Computed values

Task: estimate the r²SCAN result for KRu2P2 [I4/mmm].
Answer: net magnetic moment 0.00 μB/atom

Task: estimate the r²SCAN result for rock-salt zirconium monoarsenide.
Answer: resistivity at 300 K of a square wire 8 nm wide in r2SCAN 48.1 μΩ cm

Q: What does r²SCAN give for LuPt2Au [P4/mmm]?
A: The net magnetic moment is 0.00 μB/atom.

Task: estimate the r²SCAN result for NaLaSe2 [R-3m, no. 166].
Answer: static dielectric constant 13.9

Q: What does r2SCAN with spin-orbit coupling give for ThIrSb [F-43m, no. 216]?
A: The spin splitting at the conduction edge in r2SCAN is 0.000 meV, the spin splitting at the valence edge in r2SCAN is 14 meV, the Rashba coefficient of the conduction edge in r2SCAN is 0.00 eV Å and the valley splitting of the valence edge in r2SCAN is 0.000 meV.

When MgSc2S4 (Fd-3m) is measured, the band gap is 3.0 eV (powder, 300 K, optical).
Q: What does HSE06 give for magnesium scandium sulfide (MgSc2S4) [Imma, no. 74]?
A: The calculated band gap is 2.00 eV.

Q: What does r2SCAN, for one domain at 0 K give for ScO(OH) [Pmn21]?
A: The size of the longitudinal piezoelectric coefficient d along c is 4.7 pC/N.

Q: What does r2SCAN with independent particles and HSE06's gap, at long wavelengths give for Zn2Mo3O8 [P2_13, no. 198]?
A: The long-wave birefringence by independent particles is 0.000 and the long-wave refractive index by independent particles is 2.69.

Task: estimate the HSE06 result for cesium tetrafluorobromate (CsBrF4) [C2/m, no. 12].
Answer: volume 21.6 Å³/atom

Q: What does G0W0@r2SCAN (with r2SCAN's spin-orbit coupling added) give for antimony phosphate (SbPO4) [P2_1/m, no. 11]?
A: The calculated least direct gap by G0W0 with spin-orbit coupling is 6.94 eV and the calculated excess of the least direct gap over the band gap by G0W0 with spin-orbit coupling is 0.37 eV.

Q: What does r²SCAN give for Ca7H12Cl2 [P-6, no. 174]?
A: The density is 2.20 g/cm³, the energy above competing phases is -6 meV/atom and the cohesive energy is 3.14 eV/atom.

Q: What does r²SCAN give for Sr2CuBeSi2 [P-6m2, no. 187]?
A: The volume is 22.1 Å³/atom.

Task: estimate the HSE06 result for orthorhombic zinc monoantimonide.
Answer: calculated least direct gap 1.00 eV

Q: What does r2SCAN+rVV10 give for NH4Li2Be2F7 [Pnma, no. 62]?
A: The density is 2.14 g/cm³, the energy above competing phases is -1 meV/atom and the cohesive energy is 4.47 eV/atom.

Task: estimate the r2SCAN+rVV10 result for ScOs2Si2 [I4/mmm].
Answer: formation energy -0.65 eV/atom

Task: estimate the PBEsol, Reuss's bound at 300 K result for Tl3PbBi [I4mm].
Answer: Reuss bulk modulus at 300 K by PBEsol 33.8 GPa

Q: What does r2SCAN, Reuss's bound at 300 K give for AgLaO2 [R-3m]?
A: The Reuss bulk modulus at 300 K by r2SCAN is 97 GPa.

Q: What does r²SCAN give for SrPtGe [P-6m2, no. 187]?
A: The density is 8.15 g/cm³, the cohesive energy is 4.70 eV/atom and the states at Fermi level is 0.719 per eV per atom.

Task: estimate the r²SCAN result for NaPtSi3 [I4mm, no. 107].
Answer: volume 17.2 Å³/atom

Task: estimate the r2SCAN+rVV10 result for KCuS [Pnma, no. 62].
Answer: static dielectric constant 5.8

Task: estimate the r²SCAN result for boron oxide (B2O3) [Fdd2, no. 43].
Answer: highest zone-centre line's slope with pressure 14.30 cm⁻¹ per GPa, highest zone-centre line's Grüneisen parameter 0.13, highest Raman-active line's slope with pressure 14.30 cm⁻¹ per GPa, least Grüneisen parameter of a zone-centre line above 50 cm⁻¹ -1.97, bulk modulus under hydrostatic pressure 14 GPa and highest vibration at Γ, without the longitudinal shift 1530 cm⁻¹

Task: estimate the r²SCAN result for Y2MgPd2 [P4/mbm, no. 127].
Answer: net magnetic moment 0.00 μB/atom

Q: What does HSE06 give for sodium hexafluoroplumbate (Na2PbF6) [P-31m, no. 162]?
A: The calculated least direct gap is 5.68 eV.

Q: What does optB86b-vdW give for vacancy-ordered double perovskite Rb2PdBr6 [Fm-3m]?
A: The formation energy is -1.03 eV/atom.